Calculated properties

With DFT-PBEsol, we obtain for tetragonal Au₂Cu₂InSn (space group I4mm) a bulk modulus of 114 GPa.
Calculations on triclinic K₆B₂SbAsP₂ (space group P1) with hybrid DFT (HSE06) yield a calculated band gap of 2.15 eV.
With DFT (r2SCAN), we obtain for Zr8Ni3Ge (space group P422) a density of 7.189 g/cm³, a mean distance to the nearest neighbour of 2.707 Å, a lattice constant a of 6.570 Å, a lattice constant c of 5.235 Å and a mean distance from the Ni site to its 10 nearest neighbours of 2.747 Å.
Calculations on Pb4SO3 (space group Pm) with r2SCAN+rVV10 (remark: doubtful: the cell and its end members may not have kept one structure) yield an energy of mixing from PbO and PbS in the Pbcm structure of 162.8 meV/atom.
Calculations on tetragonal TiIr₅P (space group P4/mmm) with DFT (r2SCAN) yield a density of states within about 0.2 eV of the Fermi level of 0.453 states/eV per atom.
Experiment gives K2O (Fm-3m) a static permittivity of 16 (at 450 MHz). With DFT-PBEsol, we obtain for orthorhombic K₂O (space group Pnma) a static dielectric constant of 12.0.
With DFT-PBEsol, we obtain for tetragonal KHS (space group I4/m) a lowest optical phonon at the zone centre (negative if imaginary) of 64.20 cm⁻¹, a mean electronic relative permittivity of 3.589, a long-wavelength refractive index (mean over directions) of 1.895 and a birefringence (extraordinary less ordinary index) of -0.136.
Measurements on HgS (P3221) find a band gap of 2.0 eV (α (cinnabar, hexagonal)). Calculations on cinnabar (HgS) (space group P3221) with DFT (LDA) yield a calculated smallest direct gap of 0.948 eV.
Calculations on rhombohedral AgInSeTe (space group R3m) with vdW-DF-C09 yield a volume of 30.9 Å³/atom.
With DFT (r2SCAN), we obtain for trigonal Cd₃Mg₃S₄Se₂ (space group P3m1) (remark: without LO-TO splitting) a highest zone-center phonon frequency of 383 cm-1.
Calculations on rhombohedral CdIn₂GeO₆ (space group R-3) with PBEsol+D3 yield a calculated smallest direct gap of 0.893 eV.
Calculations on monoclinic Ag₂Al₂STeSe₂ (space group C2) with hybrid DFT (HSE06) yield a mean distance from Te to its 4 nearest neighbours of 2.697 Å and a mean distance from Se to its 4 nearest neighbours of 2.554 Å.
In experiments on HfSiO4 (amorphous), the band gap is 6.0 eV. With DFT (r2SCAN), we obtain for reidite-type HfSiO₄ a calculated band gap of 5.46 eV.
With MACE-MPA-0 (machine-learned potential), we obtain for YRu2AsSi (space group I4mm) (remark: without LO-TO splitting) a highest zone-center phonon frequency of 341 cm-1.
Measurements on SrCrF6 (R-3m) find a volume of 12.52 Å³/atom (diffraction). With DFT-PBEsol, we obtain for SrCrF6 (space group R-3m) a volume of 12.4 Å³/atom.
With DFT (r2SCAN), we obtain for monoclinic Hf₄ZrTiN₄ (space group P2/m) a density of states within about 0.4 eV of the Fermi level of 0.409 states/eV per atom, a highest zone-centre vibration of the computed cell of 553.8 cm⁻¹ and an energy of mixing from Hf2ZrN2 and Hf2TiN2 in the R-3m structure of 11.20 meV/atom.
With PET-OMat-S (machine-learned potential), we obtain for RbNaMgCl4 (space group I4mm) a volume of 27.7 Å³/atom.
With rMS-RPBEl, we obtain for orthorhombic Mg₃Al (space group Fmmm) a density of states within about 0.4 eV of the Fermi level of 0.421 states/eV per atom.
Calculations on tetragonal TmBi₂O₄Br (space group P4/mmm) with v2-sregTM yield a density of states within about 0.2 eV of the Fermi level of 0.642 states/eV per atom, a spin polarisation near the Fermi level of -100 % and a largest spin moment on one atom of 1.913 μB.
With DFT-PBEsol, we obtain for tetragonal ZnTiN₂ (space group I-42d) a bulk modulus of 171 GPa.
With WC, we obtain for tetragonal BaYSb (space group P4/nmm) a density of states within about 0.2 eV of the Fermi level of 1.378 states/eV per atom.
Calculations on triclinic Cd₂MgZn₃Te₆ (space group P1) with hybrid DFT (HSE06) yield a calculated band gap of 2.05 eV.
With DFT (r2SCAN), we obtain for cubic Ge₃P₄ (space group Fd-3m) a density of states within about 0.4 eV of the Fermi level of 0.456 states/eV per atom.
Calculations on trigonal Sc₃PtZn₂ (space group P-3m1) with optB86b-vdW yield a volume of 17.9 Å³/atom.
Calculations on orthorhombic Sr₃BaS₄ (space group Cmmm) with MACE-MPA-0 (machine-learned potential) (remark: without LO-TO splitting) yield a highest zone-center phonon frequency of 235 cm-1.
As measured, PbHfO3 (Pbam) has a volume of 14.10 Å³/atom (100 K, diffraction). Calculations on rhombohedral PbHfO₃ (space group R3m) with WC yield a volume of 14.3 Å³/atom.
Calculations on monoclinic Sr₂ThLi₂S₅ (space group C2/m) with MACE-MPA-0 (machine-learned potential) (remark: without LO-TO splitting) yield a highest zone-center phonon frequency of 361 cm-1.
With SevenNet-l3i5 (machine-learned potential), we obtain for rhombohedral Ba₂Zn₃Ag (space group R-3m) a shear modulus (Hill average) of 10.39 GPa, a Young's modulus (Hill average) of 28.19 GPa, an elastic constant C11 of 44.92 GPa, an elastic constant C12 of 27.97 GPa, an elastic constant C13 of 26.92 GPa and an elastic constant C33 of 42.50 GPa.
Calculations on Sr2Bi2O7 (space group Imma) (-0.5% biaxial strain in the (010) plane) with M08-SO yield a calculated smallest direct gap of 4.352 eV.
With DFT-PBEsol, we obtain for trigonal TlCdRhBr₆ (space group P312) a hole mass (harmonic mean over directions) of 2.777 m_e, a shear modulus (Hill average) of 7.10 GPa, a Young's modulus (Hill average) of 19.00 GPa, an elastic constant C11 of 38.97 GPa and an elastic constant C12 of 22.65 GPa.
Calculations on rhombohedral Sn₃STe₅ (space group R3) with rVV10 yield a density of states within about 0.4 eV of the Fermi level of 0.598 states/eV per atom and a highest zone-centre vibration of the computed cell of 192.8 cm⁻¹.
With DFT-PBEsol, we obtain for tetragonal In₂CuO₄ (space group I4/mmm) a volume of 11.4 Å³/atom.